Simulation summary

PtPbSeTe in Amm2, no. 38 by rVV10 => mean atomic volume 26.1 Å3/atom
calcium magnesium selenide Ca2MgSe3 in Cc, no. 9 by vdW-DF-cx => mean atomic volume 32.2 Å3/atom
stannite Cu2HgGeS4 by r2SCAN meta-GGA => mean atomic volume 19.9 Å3/atom [observed: volume 19.84 Å³/atom (diffraction)]
Li2BaCaSbAs in C2/m, no. 12 by DFT (PBEsol) (remark: doubtful: it relaxed to a cell whose proportions differ from the given one's by over 8%) => mean atomic volume 24.9 Å3/atom
Cd2Zn3S2Te3 in R3m, +0.8% biaxial strain in the (0001) plane by HSE06 hybrid DFT => mean atomic volume 27.9 Å3/atom
cesium silver bromide Cs3Ag2Br in P4/mmm, no. 123 by r2SCAN meta-GGA => mean atomic volume 42.7 Å3/atom
hafnium telluride HfTe2 in P63mc, no. 186 by r2SCAN+rVV10 => mean atomic volume 31.3 Å3/atom
CaHfIrAl intermetallic in F-43m, no. 216 by OFR2 => mean atomic volume 17.6 Å3/atom
Zn2Al3 in R-3m by r2SCAN meta-GGA => mean atomic volume 15.4 Å3/atom
Hg2OS in Cm by SOGGA => mean atomic volume 19.9 Å3/atom
sodium calcium aluminum sulfide NaCa2AlS4 in I-42m, no. 121 by DFT (PBEsol) => mean atomic volume 24.9 Å3/atom
beryllium cadmium tin phosphide BeCdSn2P4 in I-4, no. 82 by PET-OMAD-S (machine-learned potential) => mean atomic volume 22.1 Å3/atom